We ran r2SCAN+rVV10 on α-Hg3S2Cl2 and found that its formation energy is -0.56 eV/atom.

When CdAl2S4 (space group I-42m) is calculated with HSEsol, the formation energy is -1.09 eV/atom.

When ZrSnCl6 (space group P-31c) is calculated with r2SCAN, the formation energy is -1.75 eV/atom.

When CrO3 (space group P-1) is calculated with r2SCAN+rVV10, the formation energy is -1.53 eV/atom. Measurements on CrO3 (Ama2) find a formation enthalpy of -587 kJ/mol (298 K, Kubaschewski thermochemical tables).

We ran r2SCAN on Ba3Fe2IrO9 (space group R3m) and found that its formation energy is -2.12 eV/atom.

When NaLiGeF6 (space group P321) is calculated with r2SCANh, the formation energy is -2.98 eV/atom.

When GdPtAl (space group Pnma) is calculated with r2SCAN, the formation energy is -1.18 eV/atom.

We ran r2SCAN on LiNi2RhO6 (space group Cm) and found that its formation energy is -1.14 eV/atom.

We ran r2SCAN+rVV10 on SrCaNCl (space group P21/m) and found that its formation energy is -1.81 eV/atom.

When K2Pb2O3 (space group I213) is calculated with r2SCAN, the formation energy is -1.42 eV/atom.

When HfFe2Si2 (space group I4/mmm) (no spin) is calculated with r2SCAN, the formation energy is -0.44 eV/atom.

When ZrSeCl (space group P-1) is calculated with r2SCAN+rVV10, the formation energy is -1.75 eV/atom.